{"formula": "Ti4Si3O", "sg": "Cmmm, orthorhombic", "xc": "BLYP", "density of states within about 0.2 eV of the Fermi level [states/eV per atom]": 0.683}
{"formula": "HfNi3Si4", "sg": "Pm", "case": "-4.5% biaxial strain in the (010) plane, other dimensions held", "xc": "r2SCAN-L", "density of states within about 0.2 eV of the Fermi level [states/eV per atom]": 0.390, "energy relative to the unstrained cell [meV/atom]": 74.20, "mean in-plane stress, positive in tension [GPa]": -20.95}
{"formula": "URhSn", "sg": "P-62m, hexagonal", "expt.": "ordered moment 2.1 μB (for U, by neutron scattering)", "xc": "LDA+SOC", "density of states within about 0.2 eV of the Fermi level [states/eV per atom]": 1.911, "largest spin moment on one atom [μB]": 1.613, "largest orbital moment on one atom, in size [μB]": 2.447}
{"formula": "LaZn3Al", "sg": "I4mm, tetragonal", "xc": "HLE17", "density of states within about 0.2 eV of the Fermi level [states/eV per atom]": 0.650}
{"formula": "Rh4CuAl3", "sg": "Pmmm, orthorhombic", "case": "under 1.5 GPa pressure", "xc": "SG4", "density of states within about 0.2 eV of the Fermi level [states/eV per atom]": 0.422}
{"formula": "AuInSb", "sg": "I4mm", "xc": "HSE03", "density of states within about 0.2 eV of the Fermi level [states/eV per atom]": 0.394, "mean Fermi velocity [10⁵ m/s]": 9.746}
{"formula": "SrCuGa", "sg": "P63/mmc", "xc": "HSEsol", "density of states within about 0.2 eV of the Fermi level [states/eV per atom]": 0.655}
{"formula": "VCr7", "sg": "I4/mmm, tetragonal", "case": "under 6 GPa pressure", "xc": "DFT-r2SCAN", "density of states within about 0.2 eV of the Fermi level [states/eV per atom]": 0.532, "shear modulus (Hill average) [GPa]": 134.8, "Young's modulus (Hill average) [GPa]": 350.6, "elastic constant C11 [GPa]": 459.7, "elastic constant C12 [GPa]": 259.1, "elastic constant C13 [GPa]": 159.7}
{"formula": "Y4CoNi3Sn2", "sg": "Cm, monoclinic", "case": "-1% isotropic strain within the (010) plane", "xc": "DFT-PBEsol", "density of states within about 0.2 eV of the Fermi level [states/eV per atom]": 0.671, "energy relative to the unstrained cell [meV/atom]": 1.762, "mean in-plane stress, positive in tension [GPa]": -1.437}
{"formula": "Zr3STe5", "sg": "P3m1", "xc": "rev-vdW-DF2", "density of states within about 0.2 eV of the Fermi level [states/eV per atom]": 0.299}
{"formula": "Sc3TaCo4", "sg": "P4/mmm, tetragonal", "case": "-2% isotropic strain within the (001) plane", "xc": "DFT (LDA)", "density of states within about 0.2 eV of the Fermi level [states/eV per atom]": 0.749}
{"formula": "Ti3MoAl2", "sg": "P-3m1, trigonal", "case": "uniaxial [0001] strain of -0.75%", "xc": "DFT (LDA)", "remark": "doubtful: the average over energy may be far from the value at the Fermi level itself, and can even change the other way", "density of states within about 0.2 eV of the Fermi level [states/eV per atom]": 0.478}
{"formula": "ScRuZn5", "sg": "P4/mmm, tetragonal", "xc": "MN12-SX", "density of states within about 0.2 eV of the Fermi level [states/eV per atom]": 0.396}
{"formula": "Hf3S5Te", "sg": "P3m1, trigonal", "case": "shear strain of +3% between the [11-20] and [0001] directions", "xc": "r2SCAN+D3(BJ)", "density of states within about 0.2 eV of the Fermi level [states/eV per atom]": 0.188, "energy relative to the unstrained cell [meV/atom]": 0.657, "shear stress [GPa]": 0.295}
{"formula": "Sc2NbAs3", "sg": "I4/mmm, tetragonal", "xc": "DFT (LDA)", "density of states within about 0.2 eV of the Fermi level [states/eV per atom]": 0.582}
{"formula": "ZnNbF6", "sg": "Fm-3m", "case": "-1% biaxial strain in the (001) plane", "xc": "DFT-r2SCAN", "remark": "doubtful: the average over energy may be far from the value at the Fermi level itself, and can even change the other way", "density of states within about 0.2 eV of the Fermi level [states/eV per atom]": 1.849}